First-principles data

We ran PBEsol on V3Ta3C4 [P-3m1] (at 5 GPa) and found that its V/N is 11.5 Å3/atom.
We ran PBE on InCrO3 [R3c] and found that its V/N is 11.3 Å3/atom.
When HfZrN$_2$ [P4/mmm] (at 9 GPa) is calculated with PBE, the V/N is 11.4 Å3/atom.
When Fe$_2$Rh$_2$In$_2$Pb$_3$ [Fmmm] is calculated with PBE, the V/N is 20.6 Å3/atom.
We ran PET-OMAD-S (machine-learned potential) on La$_4$InSnSi$_4$ [P4/m] (at 4.5 GPa) and found that its V/N is 22.7 Å3/atom.
We ran PBE on GaAlN$_2$ [P3m1] (P3m1 order with 17% unlike pairs) and found that its V/N is 11.2 Å3/atom.
When proustite (silver thioarsenite) (-3.6% biaxial strain in the (0001) plane) is calculated with r2SCAN, the V/N is 21.5 Å3/atom. As measured, unstrained Ag3AsS3 (R3c) has a volume of 21.03 Å³/atom (300 K, diffraction).
When CoCu [P63/mmc] (+1% biaxial strain in the (0001) plane) is calculated with MEAM (force field), the V/N is 11.7 Å3/atom.
When SrCdCr4O8 [Immm] is calculated with PBE+U, the V/N is 13.6 Å3/atom.
When Te2MoO9 [P-3m1] is calculated with PET-OMat-S (machine-learned potential), the V/N is 13.9 Å3/atom.
When Cd2SO [P4/mmm] is calculated with PET-MAD-S 1.6 (machine-learned potential), the V/N is 16.7 Å3/atom.
We ran PBE+D3(BJ) on WMoS$_3$Te [P3m1] (+0.8% biaxial strain in the (0001) plane) and found that its V/N is 19.2 Å3/atom.
When Fe$_5$Co$_2$MnNi$_2$ [P4/mmm] (-2% uniaxial strain along [100]) is calculated with MEAM (force field), the V/N is 11.6 Å3/atom.
When AsSbSeTe$_2$ [R3m] is calculated with PBE+D3(BJ), the V/N is 27.5 Å3/atom.
We ran PBEsol on silver and found that its V/N is 16.6 Å3/atom. When it is measured, the volume is 16.87 Å³/atom (diffraction).
We ran PET-OMAD-S (machine-learned potential) on zinc-blende SnGe and found that its V/N is 28.5 Å3/atom.